{"compound": "WMoCo6", "space_group": "P-6m2", "system": "+1% biaxial strain in the (0001) plane", "method": "DFT-LDA", "density of states within about 0.2 eV of the Fermi energy [states/eV per atom]": 0.974, "spin polarisation in the vicinity of the Fermi level [%]": -1.56, "max. atomic spin moment m_s [Bohr magnetons]": 0.161}
{"compound": "InGaAl4N6", "space_group": "Cm", "method": "GGA-PBE", "electron effective mass m* [m₀]": 0.25}
{"compound": "Zr2Te3", "space_group": "R-3", "system": "+1.5% uniaxial strain along [0001]", "method": "GGA-PBE", "density of states within about 0.2 eV of the Fermi energy [states/eV per atom]": 0.474}
{"compound": "LuFeTe3", "space_group": "Pm-3m", "method": "DFT-LDA", "calculated energy band gap [eV]": 0.00}
{"compound": "KLaSTe", "space_group": "R3m", "method": "GGA-PBE", "cell volume per atom [Å³ per atom]": 34.2}
{"compound": "wurtzite gallium(III) nitride", "space_group": "P63mc", "method": "PET-MAD-S 1.6 (machine-learned potential)", "elastic tensor component C44 [GPa]": 93.67, "ν (Hill average)": 0.257, "Vickers hardness (empirical model) [GPa]": 16.53, "longitudinal wave velocity of the polycrystalline aggregate [km s⁻¹]": 7.398, "polycrystalline shear wave velocity [km s⁻¹]": 4.231, "θ_D^el [K]": 622.4, "measured": "C44 = 105 GPa (single crystal, 300 K), Poisson's ratio = 0.18 (single crystal, 298 K), microindentation hardness = 10.2 GPa (wurtzite), longitudinal speed of sound = 8 km/s (wurtzite), transverse speed of sound = 4.444 km/s (single crystal, average of measured single-crystal elastic constants), Debye temperature = 600 K (298 K)"}
{"compound": "rock-salt indium(III) nitride", "method": "GGA-PBEsol", "remark": "doubtful", "density of states within about 0.2 eV of the Fermi energy [states/eV per atom]": 0.010}
{"compound": "Ge3Sn", "space_group": "P-4m2", "system": "+2% biaxial strain in the (100) plane, other dimensions held", "method": "WC", "density of states within about 0.2 eV of the Fermi energy [states/eV per atom]": 0.087}
{"compound": "HfTiN2", "space_group": "P-6m2", "system": "under biaxial strain of -3% in the (11-20) plane, other dimensions fixed", "method": "DFT-LDA", "density of states within about 0.2 eV of the Fermi energy [states/eV per atom]": 0.227}
{"compound": "YScGaN3", "space_group": "P3m1", "method": "PET-MAD-S 1.6 (machine-learned potential)", "cell volume per atom [Å³ per atom]": 11.7}
{"compound": "Al6NP5", "space_group": "C222", "method": "GGA-PBE", "D_calc [g/cc]": 2.451, "avg. NN distance r_NN [Å]": 2.207, "lattice constant a [Å]": 5.321, "lattice parameter b [Å]": 15.84, "c-axis lattice parameter [Å]": 5.319, "Al-site bond distance averaged over the first neighbor shell [Å]": 2.237}
{"compound": "Sb2SeTe2", "system": "ultrathin sheet", "method": "GGA-PBEsol", "lowest optical phonon frequency at Γ (imaginary shown as negative) [cm-1]": 46.28}
{"compound": "cubic Laves phase yttrium dialuminide", "method": "PET-OMAD-S (machine-learned potential)", "bulk modulus B [GPa]": 74, "measured": "bulk modulus = 80 GPa"}
{"compound": "Mg5CdO6", "space_group": "C2/m", "system": "+1.5% equibiaxial strain in (001)", "method": "GGA-PBEsol", "cell volume per atom [Å³ per atom]": 10.2}
{"compound": "inverse Heusler Fe2NiSi", "system": "under 5 GPa pressure", "method": "GGA-PBEsol", "total magnetic moment per atom [Bohr magnetons per atom]": 1.09, "measured": "Fe2NiSi (inverse Heusler, Hg2CuTi type, F-43m) at ambient pressure: saturation moment per atom = 1.025 μB (SQUID magnetometry)"}
{"compound": "tantalum(IV) sulfide", "system": "ultrathin sheet, strained -0.75% along both in-plane axes", "method": "GGA-PBE", "remark": "without LO-TO splitting", "highest phonon wavenumber at q = 0 (without LO–TO splitting) [cm-1]": 388}
{"compound": "NbWZrS6", "system": "ultrathin sheet", "method": "WC", "calculated energy band gap [eV]": 0.00}
{"compound": "Cd2SSe", "space_group": "P3m1", "method": "GGA-PBEsol", "lattice constant a [Å]": 4.215, "c-axis lattice parameter [Å]": 6.883, "D_calc [g/cc]": 5.265, "avg. NN distance r_NN [Å]": 2.555, "minimum distance from Cd to its nearest neighbors [Å]": 2.527, "largest Cd–ligand distance in the first coordination shell [Å]": 2.642}
{"compound": "stishovite (SiO2)", "space_group": "P42/mnm", "method": "PBE0", "calculated minimum direct band gap [eV]": 8.321, "measured": "optical gap = 8.75 eV (single crystal, 290 K, optical absorption threshold)"}
{"compound": "Mn2ZnS3", "space_group": "C2/m", "system": "C2/m order", "method": "GGA-PBEsol", "remark": "not the ground state", "total magnetic moment per atom [Bohr magnetons per atom]": 1.49}
{"compound": "FeCoPt", "space_group": "P3m1", "system": "at the lattice parameters of FeCoNi", "method": "DFT-LDA", "total magnetic moment per atom [Bohr magnetons per atom]": 0.90}
{"compound": "macedonite (lead titanium oxide)", "method": "MACE-MPA-0+D3(BJ) (machine-learned potential)", "formation energy per atom [eV atom⁻¹]": -2.52, "measured": "formation enthalpy = -286.5 kcal/mol (distorted CaTiO3 type, 298 K)"}
{"compound": "ferrite (elemental iron)", "system": "under 4 GPa pressure", "method": "RPBE", "cell volume per atom [Å³ per atom]": 11.5, "measured": "Fe (Im-3m) at ambient pressure: volume = 11.78 Å³/atom (298 K, diffraction)"}
{"compound": "YScAlN3", "space_group": "P3m1", "method": "GGA-PBEsol", "elastic tensor component C33 [GPa]": 428.9, "elastic tensor component C44 [GPa]": 124.9, "ν (Hill average)": 0.248, "longitudinal wave velocity of the polycrystalline aggregate [km s⁻¹]": 8.569, "polycrystalline shear wave velocity [km s⁻¹]": 4.958, "θ_D^el [K]": 731.4}